DFT results

- Cu3Ir (Pm-3m, No. 221): PET-OMAD-S (machine-learned potential) bulk modulus B 195 GPa
- cristobalite-type BPO4, at 4.5 GPa: PBE+D3(BJ) (remark: doubtful) harmonic average of the effective mass of holes over crystal directions 2.201 m_0
- GeSSe (P3m1, No. 156): PBE+D3(BJ) Hill shear modulus 21.74 GPa, Young's modulus (Voigt–Reuss–Hill average) 55.11 GPa, C11 124.9 GPa, C12 43.80 GPa, C13 17.07 GPa, C33 33.36 GPa
- Al2PAs (P3m1, No. 156), +2.4% biaxial strain in the (11-20) plane: PBEsol CBM effective mass 0.32 m_0
- zinc-blende BP (F-43m, No. 216), +1.12% shear strain between [110] and [001]: PBEsol on HSE06 bands+SOC electron mobility averaged over all directions at 300 K 1270 cm²/(V s), hole mobility at 300 K averaged over x, y and z 1820 cm²/(V s) [expt.: unstrained BP (F-43m): hole mobility = 70 cm²/(V s) (300 K); unstrained BP (zincblende, F-43m): electron mobility = 40 cm²/(V s) (300 K, approximate)]
- hcp Cd, at 2 GPa: PBEsol electronic DOS in a window of about ±0.2 eV centered on the Fermi energy 0.213 states/eV per atom, avg. Fermi velocity v_F 14.39 10⁵ m/s
- RuIr (P4/mmm, No. 123): PBEsol atomic volume 13.7 A^3/atom
- SnSi3 (P-4m2, No. 115): HSE06 calculated smallest direct gap 1.066 eV
- GaScN2 (R3m), on the lattice of GaAlN2: PBE calculated smallest direct gap 3.176 eV
- GaAl2P2As (I-4m2, No. 119): PBE atomic volume 21.9 A^3/atom
- GaBP2 (P-4m2, No. 115), +3% biaxial strain in the (001) plane: PBEsol v_t (polycrystal) 4.622 km s⁻¹, Θ_D (elastic) 600.8 K
- CaAlSiH (P3m1, No. 156): rev-vdW-DF2 CBM effective mass 0.35 m_0
- Pt4Te3S (I-42m, No. 121): PBEsol atomic volume 24.0 A^3/atom
- Ca3SbCl3 (Pm-3m, No. 221): LDA atomic volume 28.0 A^3/atom
- Al2AsSb (P-4m2), +2% biaxial strain in the (001) plane: rSCAN E_strain 6.340 meV atom⁻¹, average in-plane stress (tensile positive) 1.918 GPa
- Na5Li3Te4 (P-43m, No. 215): LDA CBM effective mass 0.22 m_0
- YNiSb (F-43m, No. 216), +1.5% uniaxial strain along [001]: PBEsol atomic volume 20.7 A^3/atom [expt.: unstrained YNiSb (F-43m): volume = 20.96 Å³/atom (diffraction)]
- MgSr (Pm-3m, No. 221): PBEsol (remark: without LO-TO splitting) ω_max(Γ) 172 1/cm
- HfSiSe4 (I41/amd): PBE0@PBE calculated smallest direct gap 2.502 eV
- ScYGaN3 (P3m1, No. 156), on the lattice of ScInGaN3: PBEsol bulk modulus B 238 GPa
- AuIn2 (Fm-3m): WC calculated VBM–CBM gap 0.00 eV [expt.: band gap = 0 eV (a metal, no gap)]
- wurtzite HgS (P63mc): LAK (remark: doubtful: it includes the strain energy of another functional's geometry) energy relative to zinc blende 2.50 meV atom⁻¹
- InGaTe2 (P4/mmm, No. 123): PBE+SOC (remark: doubtful) electronic DOS in a window of about ±0.2 eV centered on the Fermi energy 0.447 states/eV per atom, avg. Fermi velocity v_F 7.830 10⁵ m/s
- BAs (F-43m, No. 216), on the lattice of BP: GW (G0W0@PBE) calculated VBM–CBM gap 1.51 eV [expt.: unstrained BAs (zincblende, F-43m): band gap = 1.83 eV (single crystal, UV-Vis transmission)]
- zinc-blende ZnSe (F-43m, No. 216): revPBE calculated VBM–CBM gap 1.50 eV [expt.: band gap = 2.6 eV (cubic)]
- Ta2NbC3 (I4/mmm, No. 139): PBEsol C33 771.7 GPa, C44 186.2 GPa, unscreened plasma energy averaged over polarisation directions 6.992 eV, in-plane Drude plasma frequency 7.976 eV, c-axis unscreened plasma energy 4.407 eV, bulk resistivity × MFP, directional mean 8.819 10⁻¹⁶ Ω m²
- rock-salt NbC (Fm-3m): r2SCAN electronic DOS in a window of about ±0.4 eV centered on the Fermi energy 0.332 states/eV per atom
- stishovite (SiO2), +1% uniaxial strain along [110]: HSE06@PBE calculated smallest direct gap 7.438 eV [expt.: unstrained SiO2 (P42/mnm): optical gap = 8.75 eV (single crystal, 290 K, optical absorption threshold)]
- gamma-MoC (P-6m2, No. 187), at 5 GPa: PBEsol (remark: without LO-TO splitting) ω_max(Γ) 621 1/cm
- Ti2CS (P63/mmc, No. 194), +1% biaxial strain in the (0001) plane: PBEsol lattice constant a 3.197 Å, lattice parameter c 11.08 Å, D_calc 4.735 g/cm3, mean nearest-neighbour distance 2.234 Å, d_min(S–first shell) 2.487 Å, longest S–neighbour distance in the first coordination sphere 2.487 Å [expt.: unstrained Ti2CS (Ti2CS type, P63/mmc): a = 3.209, c = 11.21 Å (298 K); unstrained Ti2CS (211 MAX phase, P63/mmc): density = 4.62 g/cm³]
- Hf2CP (R3m, No. 160): PBEsol formation energy from the elements -0.45 eV per atom
- zinc-blende LiI (F-43m): GW (G0W0@PBE) calculated VBM–CBM gap 6.38 eV [expt.: LiI (NaCl structure, Fm-3m): band gap = 6.1 eV]